Na3ErCl6 (P21/c): calculated and measured properties

Volume. Calculations give 24.5 Å³/atom with GGA-PBEsol, 25.84 Å³/atom with CHGNet 0.3.0 (machine-learned potential) and 23.87 Å³/atom with r²SCAN+rVV10. Measurements give 25.21 Å³/atom (diffraction).